Simulation summary

marcasite-type RuSb₂ in Pnnm by HSE06 hybrid DFT → theoretical minimum direct band gap 0.90 eV; vs experiment: smallest direct gap = 0.79 eV (orthorhombic marcasite-type, single crystal, along c, infrared reflectivity)
RaSiO₃ in Cmc2₁ by HSE06 hybrid DFT → theoretical minimum direct band gap 5.45 eV
KZn(CO3)F in P-6 by HSE06 hybrid DFT → theoretical minimum direct band gap 7.39 eV
KNa2PS4 in Pmn21 by r²SCAN+rVV10 → theoretical minimum direct band gap 3.31 eV
Rb₂Ti₂O₅ in C2/m by HSE06 hybrid DFT → theoretical minimum direct band gap 5.14 eV
KAuF₂ in R3̄m by HSE06 hybrid DFT → theoretical minimum direct band gap 5.25 eV
SnMoO₄ in Cc by HSE06 hybrid DFT → theoretical minimum direct band gap 1.77 eV
Li2BaS2 in I4/mmm by HSE06 hybrid DFT → theoretical minimum direct band gap 2.93 eV